{"compound": "tetragonal VCa2O4", "space_group": "I4/mmm, tetragonal", "method": "r²SCAN", "atomic volume [A^3/atom]": 12}
{"compound": "rhombohedral ScCuSeTe", "space_group": "R3m, rhombohedral", "system": "-1.5% [11-20] uniaxial strain", "method": "MACE-MPA-0 (machine-learned potential)", "atomic volume [A^3/atom]": 27}
{"compound": "tetragonal Ge3SnSe2Te2", "space_group": "P4mm, tetragonal", "system": "-1.6% [110] uniaxial strain", "method": "r²SCAN", "atomic volume [A^3/atom]": 26}
{"compound": "tetragonal triuranium silicide", "system": "biaxially strained by +3.6% in the (100) plane", "expt.": "unstrained U3Si (I4/mcm): volume 19.77 Å³/atom (diffraction)", "method": "r²SCAN", "atomic volume [A^3/atom]": 20}
{"compound": "orthorhombic Ru6NiCo", "space_group": "Cmmm, orthorhombic", "method": "PBEsol", "atomic volume [A^3/atom]": 13}
{"compound": "tetragonal AlRh2W", "space_group": "P4/mmm, tetragonal", "method": "SCAN", "atomic volume [A^3/atom]": 14}
{"compound": "monoclinic C16H10ZnN4S4", "space_group": "C2, monoclinic", "system": "biaxially strained by -1% in the (010) plane", "method": "r²SCAN+D3(BJ)", "atomic volume [A^3/atom]": 12}
{"compound": "fcc antimony", "expt.": "volume 24.49 Å³/atom (diffraction)", "method": "vdW-DF3-opt1", "atomic volume [A^3/atom]": 27}